{"formula": "TlBS3", "sg": "P2_1/c, monoclinic", "case": "(010) surface, 5.9 Å thick layer", "xc": "r2SCAN+rVV10", "electron affinity [eV]": 2.46}
{"formula": "layered hexagonal AlN", "case": "(10-10) surface, 11.5 Å thick layer", "xc": "PBE+D3(BJ)", "electron affinity [eV]": 2.91, "observed": "AlN (wurtzite, P63mc): electron affinity = 1.9 eV (298 K)"}
{"formula": "Mg2PBr", "sg": "R3m, rhombohedral", "case": "(11-20) surface, 12.7 Å thick layer", "xc": "PBE+D3", "electron affinity [eV]": 4.48}
{"formula": "Pt3SSe5", "case": "2D sheet", "xc": "HSE06", "remark": "doubtful", "electron affinity [eV]": 4.05}
{"formula": "α-HgI2", "case": "2D sheet, 3 monolayers", "xc": "LDA", "electron affinity [eV]": 4.58}
{"formula": "3R-MoSe2", "sg": "R3m, rhombohedral", "case": "2D sheet, 3 monolayers", "xc": "rev-vdW-DF2", "remark": "doubtful", "electron affinity [eV]": 4.21}
{"formula": "Zn3SnMg2S3Se3", "sg": "P31m, trigonal", "case": "(10-10) surface, 6.0 Å thick layer", "xc": "r2SCAN+D3(BJ)-ATM", "electron affinity [eV]": 3.52}
{"formula": "chalcopyrite AgAlS2", "sg": "I-42d", "case": "(110) surface, 8.0 Å film", "xc": "GGA-PBEsol", "electron affinity [eV]": 3.98}
{"formula": "AlH3", "sg": "Pnnm", "case": "(010) surface, 7.3 Å film", "xc": "GGA-PBEsol", "remark": "doubtful: the cells may differ in a second way, such as a distortion that only some of them made, so their differences needn't come from the stated change", "electron affinity [eV]": 4.45}
{"formula": "α-GeSe", "sg": "Pnma", "case": "sheet, 3 layers", "xc": "LDA", "electron affinity [eV]": 3.86, "observed": "GeSe (Pnma): electron affinity = 4.27 eV (ionisation energy less the band gap)"}
{"formula": "SnZnBr6", "sg": "R3, rhombohedral", "case": "2D sheet, 3 monolayers", "xc": "PBE+D3(BJ)", "remark": "doubtful", "electron affinity [eV]": 5.18}
{"formula": "α-quartz SiO2", "case": "(0001) surface, 7.3 Å thick layer", "xc": "RPBE", "electron affinity [eV]": 4.62, "observed": "SiO2 (phase not stated): electron affinity = 0.9 eV"}
{"formula": "diamond-cubic Ge", "sg": "Fd-3m, cubic", "case": "(110) surface, H-terminated 10.1 Å slab", "xc": "LDA", "electron affinity [eV]": 3.81}
{"formula": "diamond cubic Si", "sg": "Fd-3m", "case": "(111) surface, 9.4 Å film, hydrogen-capped", "xc": "HSEsol", "electron affinity [eV]": 3.53}
{"formula": "ZB InP", "case": "(110) surface, 8.4 Å thick layer", "xc": "PBE0@PBE", "electron affinity [eV]": 3.48, "observed": "electron affinity = 4.4 eV ((110) face, derived from the photoelectric threshold)"}
{"formula": "InGaAs2", "sg": "P3m1", "case": "(11-20) surface, 6.3 Å film", "xc": "GGA-PBE", "electron affinity [eV]": 4.33}
{"formula": "LiNbO3-type MgSiO3", "case": "(11-20) surface, 7.3 Å thick layer", "xc": "GGA-PBEsol", "electron affinity [eV]": 3.55}
{"formula": "ZnHgSSe", "sg": "R3m, rhombohedral", "case": "(11-20) surface, 8.1 Å thick layer", "xc": "GGA-PBEsol", "electron affinity [eV]": 4.50}
{"formula": "InSe", "sg": "R3m, rhombohedral", "case": "2D sheet, 3 monolayers", "xc": "LDA", "remark": "doubtful", "electron affinity [eV]": 4.88, "observed": "InSe (layered, R3m): electron affinity = 4.45 eV (few layers)"}
{"formula": "AgLi2Cl3", "sg": "Immm, orthorhombic", "case": "(010) surface, 10.5 Å thick layer", "xc": "GGA-PBEsol", "electron affinity [eV]": 2.85}
{"formula": "tetragonal ZrO2", "case": "(100) surface, 3.6 Å thick layer", "xc": "HSE06@PBE", "electron affinity [eV]": 1.89, "observed": "ZrO2 (phase not stated): electron affinity = 2.5 eV"}
{"formula": "ZrHfO4", "sg": "Pc, monoclinic", "case": "(010) surface, 10.1 Å thick layer", "xc": "HSE06@PBE", "electron affinity [eV]": 3.00}
{"formula": "MgSiN2", "case": "(110)-oriented film, ca. 10 Å thick, in the ordered crystal's own setting, outermost Mg sites occupied by Hg", "xc": "HSE06@PBE", "electron affinity [eV]": 3.09}
{"formula": "BiNaO2", "sg": "C2/c, monoclinic", "case": "(001) surface, 9.6 Å thick layer", "xc": "GGA-PBEsol", "electron affinity [eV]": 2.74}